DFT results

formula & symmetry & case & observed & theory & remark & result \\
\hline
filled skutterudite ThRu₄P₁₂ & - & - & - & DFT (r2SCAN) & - & density 6.36 g/cm3; E_compound − E_competing phases -16 meV per atom; cohesive energy (E_coh) 5.00 eV/atom \\
CuScS2 & P3m1 & - & band gap 2.05 eV (powder, diffuse reflection spectroscopy) & hybrid DFT (HSE06) & - & calculated energy gap 1.86 eV \\
Ba2DyTaO6 & I4/m & - & - & DFT (r2SCAN) & 4f moments left out & net magnetic moment μ 0.00 μ_B/atom \\
ErSi (erbium monosilicide) & Cmcm & - & - & PBEsol, fully quasi-harmonic & - & fully quasi-harmonic average linear thermal expansivity at room temperature using the PBEsol functional 9.4 10⁻⁶/K \\
GeSb₂Se₄ & R3̄m & - & - & DFT (r2SCAN) & - & E_f -0.23 eV/atom \\
KAsS2 & Cc & - & - & r2SCAN+rVV10 & - & density 2.41 g/cm3; cohesive energy (E_coh) 3.28 eV/atom \\
Ta3CAs & Cmcm & - & - & DFT (r2SCAN) & - & net magnetic moment μ 0.00 μ_B/atom \\
NiRhBi₆ & Pmc2₁ & - & - & r2SCAN+rVV10 & - & maximum Drude plasma frequency 4.34 eV; ωp,max/ωp,mid 1.5 \\
K3PtAu2 & Cmcm & - & - & r2SCAN+rVV10, from the optical spectrum & - & plasma frequency ωp of the free electrons 4.23 eV \\
PtPI & F4̄3m & - & - & r2SCAN+rVV10 & - & cell volume per atom 27.6 Å³/atom \\
SrMg₂TeO₆ & C2/m & temperature: 300 & - & Boltzmann equation in PET-MAD, on a structure that the potential relaxed and DFT didn't & - & direction-averaged lattice thermal conductivity at room temperature from the phonon BTE with a machine-learning interatomic potential 7.74 W m⁻¹ K⁻¹; largest eigenvalue of the κl tensor at room temperature (MLIP + BTE) 9.98 W m⁻¹ K⁻¹; min. principal κL (300 K, BTE, MLIP) 5.58 W m⁻¹ K⁻¹; anisotropy factor κ_lat(max)/κ_lat(min) at room temperature from the BTE with MLIP force constants 1.79; average isotopically pure lattice thermal conductivity at room temperature (BTE, machine-learning potential) 7.86 W m⁻¹ K⁻¹; average phonon linewidth-to-frequency ratio at room temperature from the Boltzmann transport equation with a machine-learned interatomic potential 1.4 % \\
TlY2Te6 & I4/mmm & - & - & r2SCAN+rVV10 & - & cell volume per atom 31.5 Å³/atom \\
Pd2Cu2Zn3Sn & R-3m & wavelength: 800, thickness: 10 & - & DFT (PBEsol) & - & plasma energy (minimum over polarisation directions) 7.49 eV; reflectance at 800 nm 90 %; localized surface plasmon resonance quality factor −ε1/ε2 at 800 nm 4.00; CIELAB L* 76; a* (+ red, − green) 10; b* 5 \\
K₂MoGe₂ & R3̄ & - & - & DFT (r2SCAN) & - & E_f 0.18 eV/atom \\
α-tantalum hemicarbide & P3̄m1 & - & - & phonons alone in PBEsol, at 300 K & - & 300 K mean free path of conduction electrons 17.9 nm \\
MoO2 & Pbcn & - & - & DFT (r2SCAN) & - & net magnetic moment μ 0.00 μ_B/atom \\
HfI2Cl2 & P2/c & - & - & HSE06+D3 & - & E_f -1.51 eV/atom \\
K₂Ta₂WO₉ & Cm & spin-restricted & - & DFT (r2SCAN) & - & cell volume per atom 13.1 Å³/atom \\
Li₃Tl & Fm3̄m & - & - & linear response in r2SCAN & - & λe-ph 0.63 \\
CaHfO₃ (calcium hafnate) & Cmcm & temperature: 300 & - & DFT (PBEsol) & - & maximum directional κ_lat at room temperature from the phonon BTE with PBEsol force constants 12.20 W m⁻¹ K⁻¹; κL along the lowest-κL direction (PBEsol, 300 K) 3.85 W m⁻¹ K⁻¹; lattice thermal conductivity anisotropy ratio (max/min) at room temperature in PBEsol 3.2; average lattice thermal conductivity of the isotopically pure crystal at room temperature (BTE, PBEsol) 7.60 W m⁻¹ K⁻¹; PBEsol-BTE average phonon linewidth normalized by frequency at room temperature 2.6 %; thermal-conductivity-weighted median phonon mean free path Λ50 at room temperature (Boltzmann transport, PBEsol) 16.9 nm \\
rocksalt thallous bromide & Fm3̄m & - & TlBr (CsCl structure, Pm-3m): exciton binding energy 11.1 meV, or 0.0111 eV (4.2 K, direct X6+ x X6- exciton, 1s, transverse-valley state (peak 1A)) & the Bethe-Salpeter equation (on r2SCAN's bands) & - & BSE binding energy of the lowest singlet exciton 0.164 eV; energy of the first bright exciton relative to the lowest singlet exciton 0.000 meV \\
γ-TiCu & P4/nmm & - & - & DFT (PBEsol) & - & resistivity of a square wire of width 8 nm at room temperature 25.8 micro-ohm cm \\
InNbS₂ & P6̄m2 & - & - & r2SCAN+rVV10 & - & solar absorptance of a flat surface 56 %; localized surface plasmon resonance quality factor −ε1/ε2 at 633 nm 0.00; reflectance at 633 nm 41 % \\
Rb₂Se (rubidium selenide) & Pnma & temperature: 300 & - & Boltzmann equation in PET-MAD, on a structure that the potential relaxed and DFT didn't & - & coherence fraction κC/κL at room temperature (MLIP, BTE) 29 %; τ_4ph⁻¹/τ_tot⁻¹ for heat-carrying phonons at room temperature (machine-learned potential, Boltzmann equation) 18 %; phonon mean free path at 50% cumulative lattice thermal conductivity at room temperature (BTE, machine-learning potential) 3.8 nm \\